Calculations on Be3Te2Cl2 (#122) with HSE06 yield a computed smallest direct band-gap energy Eg,dir of 3.76 eV.
With r2SCAN+rVV10, we obtain for Y4ON3 (#221) a volume per atom of 14 Å3/atom.
Calculations on ReRh2Ir (Cmcm) with r²SCAN yield a net magnetic moment μ of 0.0 Bohr magnetons per atom.
Experiment gives Cs2TeBr6 (Fm-3m) an optical gap of 2.68 eV (powder, UV-visible absorption). With HSE06, we obtain for vacancy-ordered double perovskite Cs2TeBr6 (Fm-3m) a computed bandgap of 2.5 eV.
With r²SCAN, we obtain for the He interstitial in γ-titanium aluminide an Eb of one added He atom of -3.55 eV, a ΔV_rel(He_i) of 8.7 Å³ and a change in total magnetization of the cell upon insertion of one He atom of 0.73 μ_B.
In the lab, Ba2YCu3O6 (P4/mmm) shows a density of 6.19 g/cm³ (tetragonal oxygen-defect perovskite, single crystal, X-ray density from cell, single-crystal X-ray diffraction). With r²SCAN, we obtain for tetragonal Ba2YCu3O6 (#123) a calculated density of 6.13 g/cm^3, an energy relative to competing phases of -14 meV atom⁻¹ and a crystal binding energy relative to isolated atoms of 5.21 eV per atom.
Calculations on GaAlO3 (#161) with r2SCAN's harmonic phonons yield a zero-point renormalization of the band gap at fixed lattice parameters (r2SCAN phonons) of -536 meV and a band gap renormalization at 300 K (fixed lattice, r2SCAN phonons) of -607 meV.
With r²SCAN, we obtain for MgAs4 (#92) a net magnetic moment μ of 0.0 Bohr magnetons per atom.
With HSE06, we obtain for spinel CdSc2Se4 a computed smallest direct band-gap energy Eg,dir of 1.36 eV.
With a learned potential, which relaxed it where DFT didn't, we obtain for SrMo2N3 (#166) a volume from machine-learning force field relaxation without DFT refinement of 11.31 Å3/atom, a formation energy E_f from a purely MLIP-based relaxation of -0.480 eV per atom and an energy above hull after MLIP-only relaxation of 208 meV atom⁻¹.
With r2SCAN+rVV10, we obtain for thallium selenite (Tl2SeO3) (#164) a net magnetic moment μ of 0.0 Bohr magnetons per atom.
With PBE, we obtain for H3C–Si–S–Si–OH dimers an energy cost of strain and steric crowding of 0.65 eV per dimer.